- Al₃Pt₂U (P6/mmm, no. 191): LDA (remark: not the ground state) magnetic moment per atom 0.27 μB/atom
- RhNi₅MnTa (Pmmm, no. 47), +1.6% uniaxial strain along [010]: r2SCAN magnetic moment per atom 0.68 μB/atom
- CoCr (Pm-3m, no. 221), on the lattice of CrAl: HSE06 magnetic moment per atom 0.93 μB/atom
- uranium nitride chloride (P4/nmm, no. 129): vdW-DF2 magnetic moment per atom 0.67 μB/atom
- VSn2S4Se2 (Cm), spins ferromagnetic: HSE06+D3(BJ) magnetic moment per atom 0.11 μB/atom
- CoIr₅ (Amm2, no. 38), spins parallel: PBEsol (remark: doubtful) magnetic moment per atom 0.24 μB/atom
- GaRuMnNb (F-43m, no. 216), -4.5% biaxial strain in the (001) plane, other dimensions held: LDA magnetic moment per atom 0.08 μB/atom
- Co₃NbSi₂ (P4/mmm, no. 123): PBEsol magnetic moment per atom 0.11 μB/atom
- Co₂Ir (P-3m1, no. 164), +0.8% biaxial strain in the (0001) plane: r2SCAN+rVV10 magnetic moment per atom 0.00 μB/atom
- VSSe (Cm), spins ferromagnetic: r2SCAN+D3(BJ) magnetic moment per atom 0.33 μB/atom
- MnZrTe₄ (P-3m1, no. 164): MGGAC magnetic moment per atom 0.50 μB/atom
- awaruite (FeNi₃): r2SCAN magnetic moment per atom 1.33 μB/atom; vs expt.: saturation moment per atom = 1.183 μB (magnetic induction)
- Fe₃Si₂ (R-3m, no. 166), -1.5% biaxial strain in the (0001) plane: OFR2 magnetic moment per atom 0.98 μB/atom
- Ni₂IrCo₃ (P2/m, no. 10): MS1 magnetic moment per atom 1.15 μB/atom
- AlVIr₂ (Fm-3m, no. 225): vdW-DF-cx magnetic moment per atom 0.44 μB/atom
- Mo₂Y₅O₁₂ (C2/m, no. 12), -1.5% uniaxial strain along [100]: HSE06 magnetic moment per atom 0.05 μB/atom